{"compound": "Sc6Se3Te2O", "space_group": "C2/m", "method": "SevenNet-l3i5 (machine-learned potential)", "Hill-averaged shear modulus G_H [GPa]": 37.65, "Hill-averaged Young's modulus [GPa]": 97.92, "highest Γ-point phonon frequency of the simulation cell [1/cm]": 416.0, "excess enthalpy over a mechanical mixture of R-3m Sc2SeTe and R-3m Sc2SeO [meV/atom]": 33.57, "ν_H": 0.300, "longitudinal wave velocity of the polycrystalline aggregate [km s⁻¹]": 4.988}
{"compound": "orthorhombic ordered Hf0.5Zr0.5Se5", "space_group": "Amm2", "method": "optB88-vdW", "highest Γ-point phonon frequency of the simulation cell [1/cm]": 289.1, "excess enthalpy over a mechanical mixture of Cmcm ZrSe5 and Cmcm HfSe5 [meV/atom]": 0.065}
{"compound": "NbB4", "space_group": "C2/m", "method": "hybrid DFT (HSE06)", "cell volume per atom [Å³ per atom]": 9.0}
{"compound": "tetragonal Zr2Ti2AsSb", "space_group": "I4mm", "method": "PET-OMAD-S (machine-learned potential)", "Hill-averaged shear modulus G_H [GPa]": 48.58, "Hill-averaged Young's modulus [GPa]": 128.4, "elastic tensor component C11 [GPa]": 154.2, "elastic tensor component C12 [GPa]": 113.4, "elastic tensor component C13 [GPa]": 85.35, "elastic tensor component C33 [GPa]": 203.2}
{"compound": "monoclinic Nb6Cr", "space_group": "C2/m", "system": "ε_[100] = +1%, uniaxial", "method": "GFN1-xTB (tight binding)", "cell volume per atom [Å³ per atom]": 17.5}
{"compound": "tetragonal Ta3W2Co", "space_group": "P4/mmm", "method": "SevenNet-l3i5 (machine-learned potential)", "cell volume per atom [Å³ per atom]": 16.1}
{"compound": "NbRh2Hg", "space_group": "Fmmm", "method": "DFT (LDA)", "electronic DOS in a window of about ±0.4 eV centered on the Fermi energy [states/eV per atom]": 0.468}
{"compound": "ScBiS3", "space_group": "R3c", "method": "BLYP", "calculated E_g (direct) [eV]": 1.565}
{"compound": "rhombohedral MoV2C2", "space_group": "R-3m", "method": "DFT (PBEsol)", "bulk modulus B_0 [GPa]": 257}
{"compound": "triclinic Zr2TaNb5Se12", "space_group": "P1", "method": "DD-RSH-CAM", "calculated E_g (direct) [eV]": 1.053}
{"compound": "rock-salt CaSe", "space_group": "Fm-3m", "method": "DFT (PBEsol)", "cell volume per atom [Å³ per atom]": 25.3}
{"compound": "laitakarite (Bi4Se3)", "space_group": "R-3m", "method": "rVV10", "cell volume per atom [Å³ per atom]": 31.9, "measured": "volume 30.08 Å³/atom (diffraction)"}